{"formula": "Fe4Co3Ni", "sg": "No. 123", "xc": "PBE", "net magnetic moment [μB/atom]": 2.15}
{"formula": "GaAl3P3As", "sg": "R3m", "case": "+3% uniaxial strain along [0001], other dimensions held", "xc": "PBEsol", "mean electron effective mass [m_e]": 0.33}
{"formula": "silicon dioxide", "sg": "No. 180", "case": "+2.4% biaxial strain in the (10-10) plane", "xc": "optB88-vdW", "volume [Å³/atom]": 14.3, "observed": "unstrained SiO2 (P6222): volume = 13.23 Å³/atom (diffraction)"}
{"formula": "Hf4C3N", "sg": "No. 221", "case": "+0.8% biaxial strain in the (001) plane", "xc": "PBE", "density of states within about 0.2 eV of the Fermi level [states/eV per atom]": 0.178, "energy relative to the unstrained cell [meV/atom]": 2.778, "mean in-plane stress, positive in tension [GPa]": 4.565}